Simulation summary

| crystal | symmetry | system | theory | remark | highest phonon wavenumber at q = 0 (without LO–TO splitting) [cm⁻¹] | observed |
|---|---|---|---|---|---|---|
| HgZnSeTe | R3m, #160 | - | PBEsol | without LO-TO splitting | 175 | - |
| PbBeSSe | R3m, #160 | - | PBEsol | without LO-TO splitting | 578 | - |
| La2GeSiO7 | Cm, #8 | - | SevenNet-0+D3(BJ) (machine-learned potential) | without LO-TO splitting | 939 | - |
| CaMgF2I2 | R-3m | - | PET-MAD-S 1.6+D3(BJ) (machine-learned potential) | without LO-TO splitting | 431 | - |
| ordered Ba0.5Sr0.5O | R-3m, #166 | -4.5% biaxial strain in the (0001) plane, other dimensions held | PBEsol+D3(BJ) | without LO-TO splitting | 472 | - |
| Mg4ZrSnSi2N8 | P1 | - | PET-OMAD-S (machine-learned potential) | without LO-TO splitting | 857 | - |
| AlGa5NAs5 | Pm, #6 | - | PET-OMat-S (machine-learned potential) | without LO-TO splitting | 483 | - |
| SrGeO3 | R32, #155 | at 15 GPa | PBE | without LO-TO splitting | 790 | - |
| LiPt | Pm-3m, #221 | - | PET-OMat-S (machine-learned potential) | without LO-TO splitting | 424 | - |
| ThBi2 | P4/nmm | at 4 GPa | PBEsol | without LO-TO splitting | 131 | - |
| ordered Ge0.375Si0.625 | P3m1, #156 | -0.5% biaxial strain in the (0001) plane | PBEsol | without LO-TO splitting | 488 | - |
| NbZrHfGeO8 | I-4, #82 | - | MACE-MPA-0 (machine-learned potential) | without LO-TO splitting | 667 | - |
| Au2Ag | Immm, #71 | -4.5% biaxial strain in the (001) plane, other dimensions held | EAM (force field) | without LO-TO splitting | 176 | - |
| Pt2WTe6 | C2/m, #12 | - | SevenNet-l3i5 (machine-learned potential) | without LO-TO splitting | 176 | - |
| SrBi2O6 | P-31m | +1.5% uniaxial strain along [0001] | MACE-MPA-0 (machine-learned potential) | without LO-TO splitting | 577 | - |
| KSbS2 | R-3m, #166 | - | PBE | without LO-TO splitting | 246 | - |
| TaNbW2 | F-43m | at 3 GPa | PBE | without LO-TO splitting | 235 | - |
| tetragonal TiBaO3 | P4mm, #99 | - | PBEsol | doubtful; without LO-TO splitting | 523 | highest zone-centre phonon 519 cm⁻¹ (polycrystal, Raman) |
| Hf2PbBaO6 | Amm2, #38 | - | PBE | without LO-TO splitting | 717 | - |
| CoSn2 | I4/mcm | -1.5% biaxial strain in the (001) plane | PBEsol | without LO-TO splitting | 235 | - |
| FeSe | - | atomically thin sheet, +2% uniaxial strain along a shortest lattice vector | MACE-MPA-0 (machine-learned potential) | without LO-TO splitting | 277 | - |
| cinnabar HgTe | - | +2% biaxial strain in the (0001) plane | PET-OMat-S+D3(BJ) (machine-learned potential) | without LO-TO splitting | 168 | HgTe (zinc blende, F-43m): highest zone-centre phonon 116 cm⁻¹ (film, 1.5 K, resonant Raman scattering) |
| Fe2BiRuO6 | R3, #146 | - | MACE-MPA-0 (machine-learned potential) | without LO-TO splitting | 529 | - |
| WMoO5 | I4mm, #107 | - | MACE-MPA-0 (machine-learned potential) | without LO-TO splitting | 908 | - |